Calculations on Rb$_{6}$Hg$_{3}$Ge$_{4}$O$_{12}$ [P1, no. 1] with r2SCAN yield a cell volume per atom of 19.5 Å³ per atom.

Calculations on SrBrCl [P-62m, no. 189] with r²SCAN, at 300 K with vibrations yield an equilibrium volume at room temperature (r2SCAN + phonons) of 28.22 Å³ per atom.

Calculations on ScNiAsH [P-6m2] with r2SCAN yield a D$_{calc}$ of 6.10 g/cm³, a cohesive energy of the solid of 4.32 eV per atom and an electronic density of states at the Fermi level N(E$_{F}$) of 0.227 per eV per atom.

Calculations on orthorhombic HfSnTe4 [#31] with r²SCAN+rVV10 yield a D$_{calc}$ of 6.61 g/cm³, a signed distance to the hull of all other phases (positive above) of 46 meV per atom and a cohesive energy of the solid of 3.91 eV per atom.

Calculations on LiBS$_{2}$ [I-42d, no. 122] with r2SCAN yield a D$_{calc}$ of 2.30 g/cm³ and a cohesive energy of the solid of 4.34 eV per atom.

With r2SCAN, we obtain for Ba2BP2 [C2/m] a cell volume per atom of 31.9 Å³ per atom.

With rev-vdW-DF2, we obtain for SnSeS [R-3m] an E$_{form}$ of -0.37 eV per atom.

With r2SCAN, we obtain for YPdIn [P-62m, no. 189] a D$_{calc}$ of 7.89 g/cm³, a signed distance to the hull of all other phases (positive above) of -44 meV per atom, a cohesive energy of the solid of 4.44 eV per atom and an electronic density of states at the Fermi level N(E$_{F}$) of 0.76 per eV per atom.

With HSE06, we obtain for SrHCl [P4/nmm, no. 129] a calculated E$_{g}$ (direct) of 5.07 eV.

With PBE, we obtain for LiIr$_{2}$Be [Fm-3m, no. 225] an E$_{form}$ of -0.20 eV per atom.

Calculations on Ga$_{2}$SiO$_{5}$ [Pnnm, no. 58] with r2SCAN yield a cell volume per atom of 11.6 Å³ per atom.

With r2SCAN, we obtain for monoclinic ZnMoO$_{4}$ a D$_{calc}$ of 5.72 g/cm³, a signed distance to the hull of all other phases (positive above) of -26 meV per atom and a cohesive energy of the solid of 5.06 eV per atom. Experimentally, ZnMoO4 (P-1) has a density of 4.34 g/cm³.

Calculations on KSn2BrF4 [P4/mmm] with r2SCAN yield a D$_{calc}$ of 4.62 g/cm³ and a cohesive energy of the solid of 3.82 eV per atom.

Calculations on CaMnZnP2 [P21/m] with r2SCAN yield an electron density-of-states effective mass of 1.53 m_0, an effective electron mass m$_{n}$* in the direction of lowest mass of 0.49 m_0, an effective electron mass m$_{n}$* in the direction of largest mass of 1.33 m_0, an energy of the next band above the CBM at the same k-point, relative to the CBM of 0.00 eV, a hole DOS mass of 0.73 m_0 and a lowest hole effective mass in any crystal direction of 0.21 m_0.

Calculations on LaAc$_{2}$Bi$_{3}$Te$_{2}$ [I4/mmm, no. 139] with PBEsol yield a line resistivity at 8 nm linewidth and 300 K (square cross-section) of 54.6 μΩ cm.

Calculations on K$_{2}$Ag$_{3}$BH$_{4}$ [R3, no. 146] with r²SCAN+rVV10 yield a magnetic moment per atom of 0.00 μB/atom.

With r2SCAN, we obtain for Mg6SbPN2 [I4/mmm] a r2SCAN high-frequency relative permittivity of 8.92.

Calculations on Nb$_{13}$Pt$_{3}$ [Fm-3, no. 202] (wavelength: 633, thickness: 10) with r²SCAN, for the best-conducting or the mean polarisation yield a lowest plasmon energy (best-conducting or mean polarization) of 22.47 eV.

Calculations on Tl$_{2}$W$_{2}$O$_{7}$ [Amm2, no. 38] with HSE06 yield a calculated E$_{g}$ of 1.26 eV.

With HSE06, we obtain for Ca$_{3}$SiO [R-3m, no. 166] a calculated E$_{g}$ of 1.21 eV. In experiments on Ca3SiO (Pnma), the band gap is 0.87 eV (powder, diffuse reflectance).

With r²SCAN+rVV10, we obtain for Nb$_{2}$O$_{5}$ [C2, no. 5] a magnetic moment per atom of 0.00 μB/atom.

Calculations on LiCa3F6 [R-3m] with r²SCAN, for the best-conducting or the mean polarisation yield a photon energy at which the interband ε$_{2}$ reaches 1 for the best-conducting or the mean polarization of 10.11 eV and a lowest plasmon energy (best-conducting or mean polarization) of 1.53 eV.

Calculations on CdZnGeSe4 [I-4] with a fit to the RPA's screening (on r²SCAN's bands) yield an inverse screening length of 1.21 Å⁻¹.

Calculations on PbHg$_{2}$I$_{3}$Cl$_{3}$ [R3, no. 146] with r²SCAN+rVV10 yield an E$_{form}$ of -0.68 eV per atom.

With r2SCAN, we obtain for MnGaH3 [Pm-3m] a D$_{calc}$ of 4.46 g/cm³, a signed distance to the hull of all other phases (positive above) of 342 meV per atom, a cohesive energy of the solid of 2.37 eV per atom and an electronic density of states at the Fermi level N(E$_{F}$) of 0.20 per eV per atom.

Calculations on MgNiF6 [R-3] with r²SCAN+U yield a magnetic moment per atom of 0.00 μB/atom.

With r²SCAN+rVV10, we obtain for Na$_{2}$BiCuCl$_{6}$ [R3, no. 146] (remark: without LO-TO splitting) a highest optical phonon frequency at Γ of 269 1/cm.

With r2SCAN, we obtain for SrNbN$_{2}$ [R-3m, no. 166] a magnetic moment per atom of 0.00 μB/atom.

With r2SCAN, we obtain for ThIrSn [P-62m, no. 189] a D$_{calc}$ of 13.22 g/cm³, a signed distance to the hull of all other phases (positive above) of -131 meV per atom, a cohesive energy of the solid of 6.38 eV per atom and an electronic density of states at the Fermi level N(E$_{F}$) of 0.21 per eV per atom.

Calculations on Rb$_{2}$Li$_{4}$Zn$_{2}$Te$_{7}$ [C2/m, no. 12] with r²SCAN+rVV10 yield a calculated E$_{g}$ (direct) of 1.13 eV.

With r2SCAN, we obtain for Li$_{2}$BeH$_{4}$ [Pmn2$_{1}$, no. 31] a cell volume per atom of 9.3 Å³ per atom. In experiments on Li2BeH4 (P21/c), the volume is 8.76 Å³/atom (293 K, diffraction).

With r²SCAN+rVV10, we obtain for RhTe$_{2}$ [C2/m, no. 12] a magnetic moment per atom of 0.00 μB/atom.